First-principles data

## In3GaAs3P (space group Pmm2)
PET-OMAD-S+D3(BJ) (machine-learned potential) results
mean atomic volume: 25 Å³ per atom

## LaHBrI (space group R3m)
HSE06+D3 results
mean atomic volume: 28 Å³ per atom

## BaMgZnGa2 (space group F222)
WC results
mean atomic volume: 23 Å³ per atom

## CsCd2GaSe4 (space group I-42m)
r2SCAN+D3(BJ)-ATM results
mean atomic volume: 29 Å³ per atom

## K2TlVSe4 (space group I-42m), +2% uniaxial strain along [001]
DFT (r2SCAN) results
mean atomic volume: 31 Å³ per atom

## Mg2Pd3Sn2 (space group R3m)
r2SCAN+D3(BJ) results
mean atomic volume: 18 Å³ per atom

## Sr2RuGa (space group R3m), P = 1.5 GPa
DFT (LDA) results
mean atomic volume: 29 Å³ per atom

## CdHg3SeTe3 (space group R3m)
DFT (LDA) results
mean atomic volume: 32 Å³ per atom

## Ir3Au (space group R-3m)
MACE-MPA-0 (machine-learned potential) results
mean atomic volume: 15 Å³ per atom

## H2SeCl (space group P1), P = 2 GPa
HSE06+D3(BJ) results
mean atomic volume: 16 Å³ per atom

## Sc2HfPt3 (space group Immm)
r2SCAN+SOC results
mean atomic volume: 19 Å³ per atom

## Ti3Nb (space group Amm2)
DFT (PBEsol) results
mean atomic volume: 17 Å³ per atom

## HgCdC4N4S4 (space group I-4), +3% uniaxial strain along [100]
DFT (PBEsol) results
mean atomic volume: 22 Å³ per atom

## Li3Ta2BiO9 (space group P-3m1)
hybrid DFT (HSE06) results
mean atomic volume: 13 Å³ per atom

## Ga4P2AsSb (space group P-42m)
PET-OMAD-S (machine-learned potential) results
mean atomic volume: 23 Å³ per atom

## VS2 (space group R-3m), +0.8% biaxial strain in the (0001) plane
HSE06+D3(BJ) results
mean atomic volume: 16 Å³ per atom

## Ra4SbP3H4 (space group R3m)
DFT (PBEsol) results
mean atomic volume: 27 Å³ per atom

## Cs2KNaOI2 (space group Immm), biaxially strained by -2.4% in the (001) plane
PET-OMat-S (machine-learned potential) results
mean atomic volume: 38 Å³ per atom

## Ta4Ga2CN (space group P-3m1)
DFT (PBEsol) results
mean atomic volume: 14 Å³ per atom

## Ta2NbRh9 (space group P-3m1)
PET-OMat-S (machine-learned potential) results
mean atomic volume: 15 Å³ per atom

## Li2InAlSe2S2 (space group C2)
DFT (r2SCAN) results
mean atomic volume: 23 Å³ per atom

## WRuRhPt (space group Pmmm)
DFT (PBEsol) results
mean atomic volume: 14 Å³ per atom

## La2Ge2S (space group R-3m)
DFT (LDA) results
mean atomic volume: 23 Å³ per atom

## HfTaNi4Si4 (space group Cmmm)
DFT (r2SCAN) results
mean atomic volume: 13 Å³ per atom

## NbAu2 (space group Cmcm)
MACE-MPA-0 (machine-learned potential) results
mean atomic volume: 18 Å³ per atom
expt.: NbAu2 (P6/mmm): volume 16.69 Å³/atom (diffraction)

## InGa5N6 (space group P3m1)
MACE-MPA-0+D3(BJ) (machine-learned potential) results
mean atomic volume: 12 Å³ per atom

## HgSc4As4Se (space group R3m)
hybrid DFT (HSE06) results
mean atomic volume: 29 Å³ per atom

## NbPt2 (space group Immm)
DFT (r2SCAN) results
mean atomic volume: 16 Å³ per atom
expt.: volume 15.60 Å³/atom (diffraction)

## NdIr2 (space group Fd-3m)
DFT (PBEsol) results
mean atomic volume: 18 Å³ per atom
expt.: volume 18.33 Å³/atom (diffraction)

## Ga2Al3P2Sb3 (space group R3m), P = 6 GPa
DFT (r2SCAN) results
mean atomic volume: 24 Å³ per atom

## Ga4AlBN6 (space group R3)
hybrid DFT (HSE06) results
mean atomic volume: 10 Å³ per atom

## NaLiCuPS4 (space group I-4)
hybrid DFT (HSE06) results
mean atomic volume: 20 Å³ per atom